First-principles data

WC run on Ca6InGaO2 (space group Fm-3m) finished: D(E) averaged from about 0.2 eV below to about 0.2 eV above EF = 0.736 states/eV per atom
DFT-PBEsol run on SrAl2SiSn (space group P3m1) finished: D(E) averaged from about 0.2 eV below to about 0.2 eV above EF = 0.219 states/eV per atom, Hill shear modulus = 20.43 GPa, isotropic Young's modulus in the Voigt–Reuss–Hill (VRH) scheme = 54.23 GPa, C11 = 91.17 GPa, C12 = 45.14 GPa, C13 = 29.51 GPa
DFT (r2SCAN) run on ZrNi4Ag (space group F-43m), (001) in-plane biaxial strain of -1.2% finished: D(E) averaged from about 0.2 eV below to about 0.2 eV above EF = 0.604 states/eV per atom, isotropically averaged Drude plasma energy = 3.690 eV, ωp (basal plane) = 3.723 eV, ωp ∥ c = 3.623 eV, ρ0λ averaged over transport directions = 12.39 10⁻¹⁶ Ω m², ρ0λ within the basal plane = 12.22 10⁻¹⁶ Ω m²
mBEEF run on ScIr3 (space group Pm-3m), in the unit cell of TiIr3 finished: D(E) averaged from about 0.2 eV below to about 0.2 eV above EF = 0.923 states/eV per atom, mean carrier speed at the Fermi energy = 4.381 10⁵ m/s
HISS run on TiCd2 (space group P4/nmm), in the unit cell of TiAg2 finished: D(E) averaged from about 0.2 eV below to about 0.2 eV above EF = 0.468 states/eV per atom
r²SCAN+rVV10 run on Nb2RuNi (space group P4/mmm) finished: D(E) averaged from about 0.2 eV below to about 0.2 eV above EF = 0.846 states/eV per atom, mean carrier speed at the Fermi energy = 5.160 10⁵ m/s
DFT-PBEsol run on MoPt2 (space group Immm), -1% uniaxial deformation along [010] finished: D(E) averaged from about 0.2 eV below to about 0.2 eV above EF = 0.609 states/eV per atom, mean carrier speed at the Fermi energy = 5.313 10⁵ m/s, energy relative to the unstrained structure = 1.315 meV atom⁻¹, σ_uniaxial (tensile > 0) = -2.883 GPa
hybrid DFT (HSE06) run on ScPt2Si2 (space group I4/mmm), in the unit cell of ScNi2Si2 finished: D(E) averaged from about 0.2 eV below to about 0.2 eV above EF = 0.325 states/eV per atom
BEEF-vdW run on Y2CuZnP2O2 (space group P-4m2) finished: D(E) averaged from about 0.2 eV below to about 0.2 eV above EF = 0.241 states/eV per atom
DFT (r2SCAN) run on Mg6IrPd2 (space group P-3m1) finished: D(E) averaged from about 0.2 eV below to about 0.2 eV above EF = 0.343 states/eV per atom
AM05 run on Zr2AuZn (space group P4/mmm) finished: D(E) averaged from about 0.2 eV below to about 0.2 eV above EF = 0.969 states/eV per atom, mean carrier speed at the Fermi energy = 3.565 10⁵ m/s
HISS+SOC run on K2AuBr2Cl2 (space group Cmmm), (001) in-plane biaxial strain of -1.5% finished: D(E) averaged from about 0.2 eV below to about 0.2 eV above EF = 0.406 states/eV per atom, energy relative to the unstrained structure = 1.248 meV atom⁻¹, mean in-plane normal stress in the tension-positive convention = -0.486 GPa
DFT (LDA) run on Al3Ru2 (space group P-3m1), in the unit cell of Al3Ni2 finished: D(E) averaged from about 0.2 eV below to about 0.2 eV above EF = 0.275 states/eV per atom
DFT-PBEsol run on V4In3 (space group P6/mmm), in the unit cell of Ti4In3 finished: D(E) averaged from about 0.2 eV below to about 0.2 eV above EF = 1.137 states/eV per atom
DFT-PBEsol run on Sr2Mn3As2O2 (space group I-4m2), in the unit cell of Ba2Mn3As2O2 finished: D(E) averaged from about 0.2 eV below to about 0.2 eV above EF = 0.407 states/eV per atom, spin polarisation of the electronic states near the Fermi level = -45.03 %, largest local magnetic moment (spin contribution) = 3.647 μB; vs experiment: unstrained Sr2Mn3As2O2 (I4/mmm): ordered moment 3.4 μB (for Mn, 4 K, neutron powder diffraction)
LDA (VWN) run on SnGe (space group P-3m1), +1.6% biaxial strain in the (0001) plane, other dimensions held finished: D(E) averaged from about 0.2 eV below to about 0.2 eV above EF = 0.237 states/eV per atom, mean carrier speed at the Fermi energy = 3.953 10⁵ m/s
r²SCAN-L run on molybdenum diphosphide (space group Cmc2_1), -1% uniaxial deformation along [100] finished: D(E) averaged from about 0.2 eV below to about 0.2 eV above EF = 0.172 states/eV per atom, energy relative to the unstrained structure = 1.358 meV atom⁻¹, σ_uniaxial (tensile > 0) = -2.727 GPa
LDA (VWN) run on Mo2GaC MAX phase, (0001) in-plane biaxial strain of -1% finished: D(E) averaged from about 0.2 eV below to about 0.2 eV above EF = 0.558 states/eV per atom
optB88-vdW run on Mg2BC2 (space group I4/mmm) finished: D(E) averaged from about 0.2 eV below to about 0.2 eV above EF = 0.193 states/eV per atom
DFT (r2SCAN) run on Ta4Pt3 (space group P6/mmm) finished: D(E) averaged from about 0.2 eV below to about 0.2 eV above EF = 0.540 states/eV per atom
r²SCAN+SOC run on TiAu4Al (space group Cmmm) finished: D(E) averaged from about 0.2 eV below to about 0.2 eV above EF = 0.232 states/eV per atom
BEEF-vdW run on NbWV2Si4 (space group Pmm2), in the unit cell of NbWTi2Si4 finished: D(E) averaged from about 0.2 eV below to about 0.2 eV above EF = 0.734 states/eV per atom
HISS run on FeCu4S4 (space group I-42m), ε = +3% along [001], all other strain components zero finished: D(E) averaged from about 0.2 eV below to about 0.2 eV above EF = 0.274 states/eV per atom, spin polarisation of the electronic states near the Fermi level = 88.47 %, largest local magnetic moment (spin contribution) = 3.719 μB, energy relative to the unstrained structure = 4.622 meV atom⁻¹, σ_uniaxial (tensile > 0) = 2.792 GPa
vdW-DF-cx run on Ir2InGa (space group P4/mmm) finished: D(E) averaged from about 0.2 eV below to about 0.2 eV above EF = 0.337 states/eV per atom, mean carrier speed at the Fermi energy = 7.178 10⁵ m/s